Relaxed structures from a DFT study of Bi on Mg's site in MgF2 (P42/mnm)

They can include metastable forms and reference structures, such as a clean host or a free molecule. Learned potentials proposed many of the starting structures, and made any amorphous part.

A periodic cell (BiF52Mg25, charge +2, atomic moments summing to 0.9 μB), relaxed in r2SCAN with forces of up to 0.44 eV/Å left:
78
Lattice="9.2388 0 -3.0447 0 4.6194 -9.1341 4.6194 9.2388 0" pbc="T T T"
F 10.181 8.29 -10.662
F 8.323 10.063 -10.679
F 10.157 12.935 -10.67
Mg 6.807 7.02 -10.618
Mg 11.462 11.465 -10.612
F 8.222 5.564 -10.39
Mg 4.628 4.629 -9.154
F 10.642 6.006 -9.194
F 1.551 6.078 -9.161
F 3.26 7.873 -9.162
Mg 4.631 9.292 -9.165
F 5.997 10.719 -9.161
F 12.464 12.449 -9.174
F 7.805 12.497 -9.172
F 5.979 6.057 -9.133
F 7.816 7.84 -9.147
Mg 9.245 9.186 -9.13
F 10.605 10.607 -9.113
Mg 9.268 4.582 -8.956
F 5.54 8.365 -7.663
F 3.691 10.17 -7.655
F 12.963 10.182 -7.686
F 0.883 3.747 -7.603
F 5.516 3.713 -7.64
F 3.714 5.548 -7.641
F 8.313 5.519 -7.567
Mg 6.922 6.939 -7.603
Mg 11.534 6.931 -7.634
Mg 2.445 7.021 -7.569
F 10.15 8.304 -7.615
F 8.329 10.114 -7.638
Mg 7.007 11.515 -7.636
Mg 11.532 11.555 -7.63
Mg 4.647 9.281 -6.163
F 3.204 3.247 -6.124
F 7.801 3.23 -6.096
Mg 4.614 4.643 -6.12
F 6.017 6.022 -6.103
F 10.606 5.983 -6.143
F 7.869 7.814 -6.092
F 3.248 7.889 -6.054
Mg 9.234 9.223 -6.107
F 6.021 10.69 -6.138
F 10.588 10.662 -6.12
Mg 9.209 4.596 -6.049
F 12.828 10.176 -4.871
F 5.59 8.346 -4.678
Mg 2.333 2.294 -4.595
Mg 6.796 2.394 -4.633
F 10.175 3.675 -4.567
F 3.689 5.567 -4.622
Mg 6.95 6.911 -4.594
Mg 11.454 6.854 -4.645
F 10.172 8.327 -4.581
F 8.36 10.158 -4.573
F 0.91 3.657 -4.494
F 5.516 3.785 -4.549
F 8.303 5.46 -4.512
Mg 4.653 9.202 -3.257
Bi 9.101 0.193 -3.061
F 6.15 1.32 -3.058
F 7.99 2.957 -3.062
F 3.255 3.262 -3.125
Mg 4.573 4.728 -3.088
F 10.62 6.006 -3.059
F 12.393 7.787 -3.061
Mg 9.242 9.218 -3.065
F 1.429 1.372 -3.021
Mg 9.271 4.563 -3.042
F 5.981 6.102 -3.047
F 3.241 7.818 -3.048
F 7.839 7.838 -3.049
F 3.766 0.951 -1.563
Mg 2.443 2.401 -1.614
F 5.516 3.796 -1.597
F 5.5 8.37 -1.567
F 3.672 5.557 -1.531
Mg 7.002 6.875 -1.55

A periodic cell (BiF52Mg25, charge +1), relaxed in r2SCAN with forces of up to 0.32 eV/Å left:
78
Lattice="9.2388 0 -3.0447 0 4.6194 -9.1341 4.6194 9.2388 0" pbc="T T T"
F 8.305 10.078 -10.65
Mg 6.827 6.987 -10.573
F 10.152 8.276 -10.63
Mg 11.471 11.45 -10.607
F 10.152 12.92 -10.634
F 8.192 5.602 -10.242
Mg 4.613 4.625 -9.123
F 10.653 6 -9.146
F 1.638 6.078 -9.135
F 5.932 6.076 -9.082
F 3.278 7.886 -9.129
F 7.777 7.882 -9.093
Mg 9.221 9.195 -9.104
Mg 4.642 9.281 -9.134
F 10.599 10.595 -9.101
F 5.998 10.702 -9.13
F 12.454 12.422 -9.139
F 7.805 12.488 -9.14
Mg 9.254 4.579 -8.95
F 12.953 10.16 -7.675
F 5.515 3.706 -7.623
F 3.723 5.537 -7.589
Mg 6.919 6.925 -7.574
Mg 11.532 6.918 -7.609
Mg 2.425 6.996 -7.559
F 10.14 8.302 -7.593
F 5.542 8.356 -7.618
F 3.692 10.138 -7.613
F 8.312 10.128 -7.609
Mg 6.97 11.536 -7.596
Mg 11.526 11.539 -7.613
F 0.904 3.703 -7.489
F 8.319 5.521 -7.522
F 3.227 3.218 -6.075
F 7.774 3.256 -6.098
Mg 4.62 4.62 -6.091
F 6.019 6.007 -6.067
F 10.612 5.967 -6.107
F 7.857 7.817 -6.062
Mg 9.224 9.225 -6.087
Mg 4.645 9.258 -6.123
F 6.038 10.648 -6.085
F 10.542 10.681 -6.118
Mg 9.212 4.583 -6.028
F 3.243 7.867 -6.039
F 12.804 10.212 -4.965
Mg 2.336 2.283 -4.558
Mg 6.819 2.36 -4.626
F 3.697 5.543 -4.586
Mg 11.468 6.837 -4.6
Mg 6.95 6.901 -4.563
F 5.576 8.322 -4.635
F 10.165 8.308 -4.572
F 0.91 3.651 -4.473
F 10.158 3.655 -4.541
F 5.516 3.75 -4.525
F 8.303 5.456 -4.502
F 8.366 10.143 -4.536
Mg 4.643 9.198 -3.203
F 3.252 3.247 -3.081
Mg 4.588 4.693 -3.056
Bi 9.063 0.197 -3.028
F 6.163 1.295 -3.034
F 1.443 1.369 -3.012
F 7.94 2.999 -3.035
Mg 9.237 4.548 -3.013
F 10.588 5.96 -3.034
F 6.002 6.053 -3.036
F 12.36 7.675 -3.037
F 3.23 7.788 -3.036
F 7.86 7.818 -3.036
Mg 9.263 9.197 -3.041
F 3.786 0.94 -1.554
Mg 2.435 2.375 -1.561
F 5.524 3.766 -1.562
F 5.528 8.326 -1.616
F 3.681 5.524 -1.516
Mg 6.966 6.901 -1.528

A periodic cell (BiF52Mg25, charge +1), relaxed in r2SCAN with forces of up to 0.13 eV/Å left:
78
Lattice="9.2388 0 -3.0447 0 4.6194 -9.1341 4.6194 9.2388 0" pbc="T T T"
Mg 6.856 6.97 -10.623
F 10.171 8.281 -10.648
F 8.332 10.071 -10.64
Mg 11.446 11.434 -10.617
F 10.123 12.899 -10.642
F 8.271 5.587 -10.393
F 10.662 6.009 -9.159
F 1.582 6.134 -9.161
Mg 4.642 9.288 -9.158
F 12.436 12.446 -9.169
Mg 4.617 4.621 -9.14
F 5.977 6.039 -9.12
F 7.807 7.841 -9.125
F 3.285 7.886 -9.147
Mg 9.25 9.159 -9.12
F 10.61 10.579 -9.096
F 5.98 10.745 -9.142
F 7.774 12.504 -9.147
Mg 9.248 4.599 -8.967
F 5.551 8.357 -7.656
F 12.969 10.173 -7.694
F 5.512 3.693 -7.637
F 3.716 5.529 -7.613
Mg 6.92 6.926 -7.603
Mg 2.426 7.002 -7.578
F 10.154 8.284 -7.599
F 8.345 10.101 -7.633
F 3.704 10.151 -7.629
Mg 7.017 11.495 -7.594
Mg 11.536 11.542 -7.626
F 8.313 5.519 -7.541
F 0.981 3.645 -7.378
F 3.272 3.188 -6.082
F 7.792 3.228 -6.105
Mg 4.63 4.615 -6.103
F 6.021 6.008 -6.098
F 10.621 5.957 -6.144
F 7.854 7.82 -6.094
F 3.255 7.87 -6.055
Mg 9.244 9.213 -6.093
Mg 4.659 9.253 -6.146
F 6.079 10.603 -6.092
F 10.604 10.64 -6.116
Mg 9.218 4.573 -6.047
F 12.901 10.204 -4.838
F 5.566 8.309 -4.65
Mg 2.344 2.284 -4.575
Mg 6.854 2.335 -4.607
F 5.53 3.73 -4.558
F 10.168 3.668 -4.565
F 3.72 5.545 -4.597
Mg 11.446 6.816 -4.622
Mg 2.32 6.917 -4.576
Mg 6.957 6.902 -4.589
F 10.158 8.293 -4.584
F 8.373 10.138 -4.556
F 0.91 3.651 -4.497
F 8.321 5.467 -4.537
Mg 4.64 9.221 -3.22
F 3.266 3.246 -3.102
Mg 4.618 4.672 -3.076
F 6.053 6.002 -3.064
F 12.295 7.675 -3.054
F 7.89 7.792 -3.068
Mg 9.261 9.199 -3.055
Bi 9.222 0.004 -3.045
F 6.122 1.308 -3.045
F 1.446 1.379 -3.035
F 7.89 3.078 -3.048
Mg 9.23 4.537 -3.034
F 10.585 5.935 -3.049
F 3.222 7.815 -3.032
F 5.603 8.27 -1.751
F 3.763 0.929 -1.555
Mg 2.432 2.386 -1.584
F 5.533 3.759 -1.558
Mg 7.01 6.868 -1.563
F 3.697 5.534 -1.547

A periodic cell (BiF52Mg25, charge -1), relaxed in r2SCAN with forces of up to 0.23 eV/Å left:
78
Lattice="9.2388 0 -3.0447 0 4.6194 -9.1341 4.6194 9.2388 0" pbc="T T T"
F 10.167 8.3 -10.655
Mg 6.889 6.959 -10.631
F 8.341 10.128 -10.635
Mg 11.496 11.536 -10.64
F 10.094 12.928 -10.579
F 8.201 5.564 -10.25
Mg 4.649 9.299 -9.152
Mg 4.573 4.684 -9.117
F 1.889 5.967 -9.066
F 5.927 6.106 -9.111
F 10.571 6.193 -9.091
F 3.269 7.927 -9.126
F 7.813 7.868 -9.105
Mg 9.25 9.202 -9.122
F 10.628 10.612 -9.135
F 6.065 10.65 -9.141
F 12.479 12.431 -9.123
F 7.834 12.498 -9.14
Mg 9.279 4.611 -8.96
F 12.962 10.184 -7.759
F 5.583 3.772 -7.676
F 8.282 10.122 -7.674
Mg 6.912 6.923 -7.603
F 5.531 8.35 -7.637
F 10.181 8.376 -7.567
F 3.72 10.2 -7.647
Mg 11.528 11.543 -7.61
Mg 6.973 11.599 -7.584
F 8.303 5.518 -7.508
F 3.807 5.567 -7.493
Mg 2.426 6.983 -7.545
F 1.455 3.873 -6.899
Mg 4.662 9.279 -6.154
F 10.384 10.836 -6.174
F 7.808 3.217 -6.076
Mg 4.704 4.545 -6.066
F 6.049 6.005 -6.058
F 10.605 5.97 -6.122
F 3.263 7.889 -6.052
F 7.82 7.855 -6.114
Mg 9.175 9.307 -6.107
F 6.084 10.611 -6.088
F 3.496 3.019 -5.999
Mg 9.208 4.58 -6.014
F 12.373 9.9 -5.264
F 5.564 8.335 -4.662
F 10.052 8.282 -4.676
Mg 6.923 2.24 -4.578
Mg 2.341 2.315 -4.565
F 3.688 5.466 -4.614
Mg 2.313 6.919 -4.571
Mg 6.957 6.94 -4.568
Mg 11.454 6.886 -4.636
F 5.601 3.732 -4.499
F 10.153 3.671 -4.518
F 8.336 5.517 -4.535
F 8.296 10.091 -4.498
F 0.908 3.676 -4.406
Mg 4.585 9.232 -3.217
Mg 4.623 4.66 -3.055
F 6.049 6.007 -3.061
F 3.311 7.636 -3.109
F 7.926 7.769 -3.054
F 11.982 7.907 -3.113
Mg 9.294 9.178 -3.053
Bi 9.227 0.05 -3.043
F 1.386 1.426 -3.048
F 6.034 1.366 -3.021
F 3.246 3.246 -3.041
F 7.781 3.249 -3.015
Mg 9.217 4.574 -3.015
F 10.605 5.939 -3.046
F 5.642 8.321 -1.889
F 3.775 0.936 -1.591
Mg 2.375 2.333 -1.538
F 5.522 3.751 -1.53
F 3.701 5.562 -1.517
Mg 6.964 6.926 -1.533

A periodic cell (BiF52Mg25, charge -1), relaxed in r2SCAN with forces of up to 0.19 eV/Å left:
78
Lattice="9.2388 0 -3.0447 0 4.6194 -9.1341 4.6194 9.2388 0" pbc="T T T"
F 10.173 8.283 -10.668
F 8.395 10.143 -10.658
Mg 6.898 6.934 -10.636
Mg 11.472 11.569 -10.61
F 9.973 12.84 -10.426
F 7.997 5.41 -10.172
F 2.069 5.848 -9.161
Mg 4.665 9.327 -9.158
F 6.148 10.61 -9.16
Mg 4.498 4.735 -9.102
F 10.616 6.109 -9.098
F 5.864 6.156 -9.08
F 3.282 7.949 -9.139
F 7.837 7.851 -9.123
Mg 9.263 9.2 -9.143
F 10.661 10.581 -9.113
F 12.51 12.388 -9.091
F 7.77 12.534 -9.091
Mg 9.243 4.649 -8.955
F 8.341 10.161 -7.667
F 12.961 10.163 -7.707
F 5.559 3.758 -7.642
Mg 2.388 6.943 -7.605
Mg 6.911 6.937 -7.612
F 10.172 8.347 -7.607
F 5.548 8.389 -7.633
F 3.727 10.232 -7.645
Mg 6.965 11.563 -7.592
Mg 11.539 11.555 -7.612
F 8.339 5.551 -7.478
F 3.807 5.588 -7.445
F 1.156 3.822 -7.207
Mg 4.637 9.287 -6.158
F 3.375 3.148 -6.058
F 7.856 3.238 -6.102
Mg 4.713 4.597 -6.06
F 6.08 6.017 -6.059
F 10.7 5.98 -6.095
F 3.239 7.89 -6.092
F 7.818 7.885 -6.144
Mg 9.198 9.294 -6.134
F 6.081 10.64 -6.081
F 10.529 10.749 -6.131
Mg 9.297 4.592 -6.029
F 12.705 10.034 -5.03
F 10.068 8.25 -4.791
F 5.593 8.342 -4.692
Mg 2.397 2.321 -4.568
Mg 6.956 2.314 -4.592
F 3.746 5.532 -4.588
F 8.38 5.504 -4.556
Mg 2.341 6.941 -4.569
Mg 7.014 6.954 -4.586
Mg 11.55 6.963 -4.587
F 10.195 3.647 -4.53
F 0.98 3.729 -4.49
F 5.606 3.749 -4.532
F 8.373 10.121 -4.532
Mg 4.69 9.259 -3.231
F 6.07 1.429 -3.078
F 1.412 1.503 -3.096
F 3.288 3.278 -3.067
Mg 4.668 4.684 -3.051
F 6.086 6.05 -3.066
F 10.691 5.95 -3.051
F 8.038 7.746 -3.105
F 3.319 7.774 -3.099
Mg 9.459 9.12 -3.064
Bi 13.8 9.143 -3.059
F 7.838 3.234 -3.034
Mg 9.275 4.581 -3.038
F 11.589 8.229 -3.002
F 5.887 8.499 -1.94
F 3.884 0.957 -1.688
Mg 2.452 2.313 -1.565
Mg 7.033 6.963 -1.553
F 5.558 3.765 -1.541
F 3.738 5.583 -1.541

A periodic cell (BiF52Mg25, charge -1), relaxed in r2SCAN with forces of up to 0.20 eV/Å left:
78
Lattice="9.2388 0 -3.0447 0 4.6194 -9.1341 4.6194 9.2388 0" pbc="T T T"
F 10.157 8.278 -10.662
Mg 6.895 6.921 -10.639
F 8.35 10.126 -10.647
Mg 11.483 11.551 -10.636
F 10.05 12.905 -10.533
F 8.102 5.439 -10.217
Mg 4.644 9.29 -9.164
F 6.095 10.608 -9.16
Mg 4.529 4.701 -9.115
F 2.03 5.829 -9.103
F 5.898 6.112 -9.1
F 10.567 6.164 -9.085
F 7.822 7.837 -9.117
F 3.246 7.923 -9.134
Mg 9.239 9.199 -9.133
F 10.626 10.599 -9.137
F 12.494 12.393 -9.102
F 7.813 12.496 -9.133
Mg 9.251 4.62 -8.936
F 5.561 3.753 -7.666
F 8.288 10.139 -7.669
F 3.712 10.207 -7.664
F 12.932 10.152 -7.742
Mg 2.398 6.948 -7.57
Mg 6.899 6.919 -7.607
F 5.526 8.355 -7.641
F 10.168 8.366 -7.586
Mg 11.517 11.538 -7.617
Mg 6.936 11.597 -7.605
F 8.302 5.519 -7.486
F 3.82 5.579 -7.46
F 1.319 3.916 -7.061
Mg 4.635 9.281 -6.17
F 10.454 10.775 -6.15
F 7.825 3.205 -6.09
Mg 4.702 4.557 -6.062
F 6.06 5.994 -6.056
F 10.631 5.969 -6.112
F 3.24 7.883 -6.075
F 7.813 7.858 -6.131
Mg 9.171 9.296 -6.124
F 6.05 10.644 -6.096
F 3.419 3.077 -6.037
Mg 9.238 4.571 -6.018
F 12.545 9.924 -5.128
F 5.571 8.332 -4.702
F 10.05 8.273 -4.727
Mg 2.356 2.313 -4.569
Mg 6.939 2.254 -4.58
F 3.702 5.485 -4.601
Mg 2.316 6.925 -4.572
Mg 6.973 6.933 -4.58
Mg 11.475 6.906 -4.618
F 10.16 3.647 -4.522
F 5.584 3.713 -4.518
F 8.347 5.499 -4.548
F 8.312 10.1 -4.52
F 0.942 3.699 -4.445
Mg 4.622 9.228 -3.252
F 6.058 1.357 -3.052
F 1.375 1.461 -3.085
Mg 4.633 4.654 -3.054
F 10.626 5.929 -3.052
F 6.049 6.016 -3.069
F 3.305 7.685 -3.106
F 7.973 7.74 -3.086
F 11.835 8.026 -3.082
Mg 9.341 9.151 -3.07
F 3.247 3.253 -3.049
F 7.769 3.255 -3.024
Mg 9.226 4.565 -3.023
F 5.769 8.415 -1.968
F 3.819 0.947 -1.652
Mg 2.387 2.302 -1.55
F 5.52 3.729 -1.537
F 3.714 5.575 -1.524
Mg 6.975 6.936 -1.547
Bi 0.004 0.01 -0.011

A periodic cell (BiF128Mg63, charge +1), relaxed in r2SCAN:
192
Lattice="-9.2388 -9.2388 0 9.2388 -9.2388 0 0 -9.2388 12.1788" pbc="T T T"
Mg -2.34 -16.146 1.544
F -3.709 -14.773 1.518
F 0.915 -14.754 1.53
F -5.51 -12.973 1.493
F -0.934 -12.967 1.51
F 3.704 -12.948 1.532
Mg -2.32 -11.544 1.511
Mg 2.3 -11.546 1.516
F -3.75 -10.156 1.499
F 5.504 -10.161 1.531
F 0.904 -10.145 1.503
F -5.56 -8.318 1.529
F -0.925 -8.316 1.502
F 3.72 -8.309 1.51
Mg -2.32 -6.916 1.515
Mg 2.301 -6.919 1.511
F -3.723 -5.517 1.533
F 0.918 -5.482 1.496
F -0.923 -3.676 1.528
Mg 2.377 -16.069 1.576
Mg -6.857 -11.615 1.582
Mg 6.82 -11.621 1.577
F -0.923 -17.559 1.672
F -8.236 -10.231 1.878
F 1.385 -17.056 3.043
Mg -0.014 -13.848 3.048
F -3.232 -12.456 3.028
F 1.391 -12.46 3.03
F -1.413 -10.632 3.022
F 3.215 -10.635 3.031
F 7.814 -10.628 3.041
Mg -4.617 -9.235 3.049
Mg -0.009 -9.23 3.007
Mg 4.602 -9.23 3.047
F -3.235 -7.829 3.028
F 1.39 -7.824 3.022
F -1.408 -6 3.027
F 3.216 -6.009 3.028
Mg -0.002 -4.617 3.049
F -3.226 -17.075 3.055
F -1.408 -15.259 3.055
F 3.226 -15.239 3.099
Mg -4.617 -13.862 3.053
Mg 4.609 -13.853 3.064
F -7.798 -12.506 3.075
F 5.996 -12.47 3.101
F -5.965 -10.679 3.078
Mg -0.019 -18.462 3.231
Mg -2.319 -11.543 4.547
Mg 2.303 -11.547 4.547
F 0.907 -10.147 4.514
F -0.922 -8.317 4.517
Mg -2.319 -6.919 4.549
Mg 2.304 -6.92 4.547
F 3.686 -17.573 4.561
Mg -2.329 -16.154 4.591
Mg 2.295 -16.166 4.597
F -3.714 -14.764 4.563
F 0.893 -14.772 4.565
F 5.523 -14.766 4.569
F -5.525 -12.953 4.568
F -0.922 -12.941 4.56
F 3.698 -12.944 4.572
F 8.334 -12.925 4.561
Mg -6.919 -11.558 4.599
Mg 6.923 -11.538 4.598
F -3.704 -10.134 4.566
F 5.53 -10.136 4.564
F 3.7 -8.32 4.56
F 0.897 -5.532 4.564
F 0.912 -19.394 4.662
F -0.933 -17.553 4.661
Mg -0.004 -9.234 5.998
F 1.399 -21.702 6.106
F -1.404 -19.87 6.11
F 3.223 -19.877 6.106
Mg 4.611 -18.47 6.085
F -3.239 -17.065 6.103
F 1.386 -17.077 6.109
F 6.001 -17.065 6.067
F -6.024 -15.255 6.07
F 3.211 -15.256 6.1
F -1.414 -15.242 6.101
F 7.825 -15.241 6.067
Mg -4.622 -13.855 6.086
Mg -0.01 -13.851 6.085
Mg 4.613 -13.857 6.083
Mg 9.231 -13.852 6.084
F -3.224 -12.452 6.07
F 1.396 -12.462 6.065
F 6.012 -12.455 6.1
F -1.401 -10.628 6.061
F 3.222 -10.639 6.064
Mg 4.611 -9.232 6.085
F 1.391 -7.837 6.06
Mg -0.008 -18.475 6.172
F 0.915 -10.151 7.508
F -0.929 -8.309 7.508
F -0.922 -22.182 7.608
Mg -2.321 -20.785 7.622
Mg 2.305 -20.785 7.622
F -3.705 -19.375 7.604
F -5.552 -17.574 7.609
F 3.697 -17.559 7.608
Mg -6.94 -16.164 7.572
Mg -2.32 -16.158 7.621
Mg 2.3 -16.16 7.623
Mg 6.911 -16.152 7.578
F -8.345 -14.773 7.604
F -3.713 -14.763 7.601
F 0.894 -14.771 7.606
F 5.522 -14.766 7.606
F 3.71 -12.955 7.602
F -5.537 -12.941 7.598
F -0.906 -12.924 7.609
Mg 2.319 -11.558 7.571
Mg -2.314 -11.535 7.573
F -3.709 -10.134 7.606
F 0.906 -19.387 7.656
F -0.924 -17.557 7.654
Mg -0.016 -9.22 8.938
Mg -0.012 -23.087 9.122
F -3.234 -21.697 9.141
F 1.392 -21.699 9.138
F -1.415 -19.874 9.148
F 3.214 -19.873 9.139
Mg -4.617 -18.476 9.12
Mg 4.601 -18.467 9.121
F -7.851 -17.054 9.126
F -3.236 -17.068 9.142
F 1.388 -17.065 9.149
F 6.013 -17.073 9.114
F 7.831 -15.258 9.115
F -6.01 -15.238 9.071
F -1.409 -15.239 9.143
F 3.214 -15.249 9.141
Mg -4.628 -13.851 9.106
Mg -0.004 -13.855 9.121
Mg 4.619 -13.864 9.117
F -3.242 -12.467 9.069
F 1.439 -12.506 9.095
F 3.274 -10.682 9.093
F -1.422 -10.625 9.13
Mg -0.011 -18.472 9.164
F 1.004 -10.229 10.291
F 8.317 -17.556 10.497
F 0.916 -23.992 10.64
F 3.705 -22.186 10.638
F 5.505 -19.397 10.638
F -5.559 -17.557 10.64
Mg -6.86 -16.068 10.593
Mg 6.899 -16.144 10.625
F -3.722 -14.755 10.637
F -0.923 -12.913 10.642
Mg -2.418 -11.618 10.594
Mg 2.382 -11.616 10.588
F -0.935 -22.208 10.66
Mg -2.321 -20.785 10.659
Mg 2.3 -20.785 10.654
F -3.75 -19.396 10.672
F 0.903 -19.385 10.667
F -0.926 -17.555 10.669
F 3.72 -17.548 10.66
Mg -2.321 -16.155 10.655
Mg 2.299 -16.159 10.659
F 5.529 -14.773 10.652
F 0.918 -14.721 10.672
F 3.728 -12.975 10.678
F 1.495 -26.133 12.173
F -1.356 -24.573 12.175
F 3.248 -24.462 12.175
Mg -0.001 -23.095 12.175
Mg 4.609 -23.092 12.174
F -3.229 -21.704 12.175
F 1.398 -21.704 12.174
F 5.979 -21.731 12.174
F 7.636 -19.97 12.176
F -1.414 -19.874 12.174
F 3.218 -19.882 12.174
F -6.16 -19.792 12.174
Mg -4.636 -18.451 12.175
Mg -0.01 -18.471 12.174
Mg 4.607 -18.482 12.174
F -3.247 -17.054 12.174
F 1.389 -17.063 12.175
F 6.087 -17.129 12.174
F 3.223 -15.254 12.174
F -1.421 -15.228 12.175
Mg 4.644 -13.887 12.175
Mg -0.027 -13.834 12.174
F 1.307 -12.301 12.174
Bi 0.141 -9.388 12.176

A periodic cell (BiF128Mg63, charge -1), relaxed in r2SCAN with forces of up to 0.23 eV/Å left:
192
Lattice="-9.2388 -9.2388 0 9.2388 -9.2388 0 0 -9.2388 12.1788" pbc="T T T"
F -1.398 -15.233 0.018
F 5.957 -12.509 0.005
F -3.23 -7.834 0.001
F 5.992 -7.798 0.005
F 3.218 -6.023 -0.001
Mg -0.021 -4.615 0.005
F -1.465 -1.745 0.061
Mg -2.341 -16.138 1.54
Mg 2.338 -16.134 1.536
F -3.722 -14.751 1.53
F 0.924 -14.738 1.547
F -5.5 -12.951 1.493
F 3.706 -12.96 1.538
F -0.894 -12.929 1.509
Mg -6.932 -11.599 1.548
Mg 2.321 -11.552 1.516
Mg -2.31 -11.549 1.51
F 0.914 -10.159 1.502
F 5.524 -10.176 1.519
F -3.694 -10.135 1.509
F -5.537 -8.329 1.523
F -0.909 -8.325 1.505
F 3.712 -8.344 1.519
Mg -2.314 -6.929 1.527
Mg 2.321 -6.939 1.513
F 0.888 -5.589 1.488
F -3.717 -5.539 1.536
Mg 6.867 -11.654 1.602
F -0.927 -3.785 1.586
F -0.984 -17.491 1.89
F -8.359 -10.688 2.35
Mg -0.008 -13.844 3.045
F -3.208 -12.458 3.033
F 1.406 -12.458 3.039
F -1.395 -10.64 3.027
F 3.23 -10.646 3.034
Mg -4.615 -9.251 3.045
Mg 0.002 -9.242 3.008
Mg 4.632 -9.249 3.045
F 1.412 -7.856 3.024
F -3.227 -7.843 3.041
F 3.225 -6.027 3.037
F 1.412 -17.103 3.057
F -3.275 -17.042 3.075
F 3.21 -15.268 3.069
F -1.446 -15.188 3.068
Mg 4.598 -13.889 3.056
Mg -4.638 -13.837 3.053
F -7.599 -12.806 3.131
F 5.984 -12.514 3.11
F -5.909 -10.711 3.062
F 7.694 -10.615 3.106
F -1.406 -6.037 3.056
Mg 0.041 -4.676 3.058
Mg -0.007 -18.535 3.217
Mg -6.941 -11.562 4.533
F 0.925 -10.162 4.506
F -0.905 -8.331 4.513
Mg 2.321 -6.937 4.547
F 3.7 -17.58 4.565
Mg -2.315 -16.154 4.571
Mg 2.285 -16.194 4.58
F -3.711 -14.759 4.572
F 0.893 -14.78 4.561
F 5.507 -14.793 4.567
F 3.699 -12.961 4.568
F -5.459 -12.913 4.601
F -0.897 -12.932 4.568
F 8.367 -12.934 4.553
Mg -2.31 -11.551 4.553
Mg 2.322 -11.555 4.557
Mg 6.916 -11.57 4.608
F 5.5 -10.176 4.583
F -3.679 -10.133 4.571
F 3.709 -8.337 4.56
Mg -2.317 -6.94 4.577
F 0.858 -5.623 4.604
F -0.914 -17.544 4.667
F 0.921 -19.387 4.781
F -1.377 -10.651 6.049
Mg 0.025 -9.254 5.997
F -1.441 -19.85 6.115
F -3.219 -17.073 6.092
F 1.381 -17.066 6.125
F 6.003 -17.069 6.088
F 3.191 -15.259 6.078
F -6.013 -15.235 6.058
F -1.41 -15.24 6.102
F 7.798 -15.217 6.08
Mg -9.234 -13.858 6.089
Mg 0.002 -13.858 6.087
Mg 4.602 -13.874 6.082
Mg -4.601 -13.841 6.09
F -7.795 -12.499 6.084
F -3.189 -12.457 6.092
F 1.413 -12.474 6.071
F 6.018 -12.483 6.111
F -6.002 -10.646 6.085
F 3.223 -10.645 6.079
Mg -4.618 -9.239 6.084
Mg 4.624 -9.241 6.082
F 1.442 -7.868 6.056
Mg -0.026 -18.461 6.18
F -0.926 -8.331 7.401
F 0.911 -10.174 7.507
F -0.858 -22.089 7.569
Mg -2.322 -20.779 7.624
Mg 2.315 -20.781 7.592
F -3.711 -19.381 7.612
F 3.692 -17.579 7.604
F -5.483 -17.542 7.58
Mg -6.904 -16.153 7.559
Mg -2.321 -16.162 7.615
Mg 2.315 -16.165 7.619
Mg 6.942 -16.147 7.631
F -8.359 -14.795 7.625
F -3.7 -14.758 7.603
F 0.901 -14.784 7.605
F 5.452 -14.812 7.57
F 3.713 -12.955 7.602
F -5.507 -12.925 7.604
F -0.891 -12.936 7.613
Mg 2.316 -11.56 7.602
Mg -2.282 -11.522 7.591
F -3.701 -10.14 7.603
F 0.907 -19.385 7.66
F -0.924 -17.553 7.669
F 7.585 -14.901 9.032
Mg 0.011 -9.174 8.958
Mg -0.041 -23.049 9.11
F -3.222 -21.69 9.134
F 1.405 -21.682 9.116
F -1.41 -19.862 9.147
F 3.229 -19.874 9.127
Mg -4.631 -18.467 9.128
Mg 4.624 -18.469 9.127
F -7.659 -17.128 9.052
F -3.227 -17.072 9.138
F 1.399 -17.078 9.144
F 5.955 -17.033 9.115
F -1.404 -15.258 9.133
F 3.211 -15.258 9.14
F -5.984 -15.205 9.062
Mg 0.012 -13.874 9.129
Mg 4.642 -13.88 9.12
Mg -4.6 -13.83 9.115
F -3.209 -12.452 9.098
F 1.446 -12.525 9.106
F 3.271 -10.67 9.101
F -1.418 -10.605 9.117
Mg 0 -18.476 9.166
F 8.449 -16.965 9.836
F 0.972 -10.22 10.292
F 0.931 -23.93 10.588
F 3.716 -22.181 10.636
Mg 2.317 -20.788 10.643
Mg -6.875 -16.074 10.565
Mg 6.955 -16.13 10.626
F -3.708 -14.761 10.633
F -0.925 -12.982 10.622
F 3.725 -12.962 10.643
Mg -2.344 -11.591 10.633
Mg 2.335 -11.573 10.635
F -0.886 -22.133 10.68
Mg -2.318 -20.779 10.659
F -3.712 -19.377 10.654
F 0.912 -19.393 10.666
F 5.531 -19.397 10.651
F -0.912 -17.559 10.67
F 3.702 -17.581 10.657
F -5.519 -17.541 10.656
Mg -2.319 -16.165 10.656
Mg 2.314 -16.17 10.661
F 0.898 -14.788 10.665
F 5.506 -14.775 10.675
F 1.454 -25.987 12.105
Mg 0.023 -23.1 12.167
F -3.214 -21.697 12.171
F 1.424 -21.702 12.174
F -6.002 -19.911 12.172
F -1.408 -19.86 12.176
F 3.231 -19.883 12.171
Mg -4.636 -18.479 12.176
Mg 0.001 -18.479 12.176
Mg 4.638 -18.477 12.175
Bi 9.206 -18.487 12.172
F 1.412 -17.099 12.173
F -1.423 -15.252 12.176
F -5.965 -15.218 12.166
Mg -4.623 -13.863 12.175
Mg 4.623 -13.862 12.173
F 1.399 -12.481 12.16
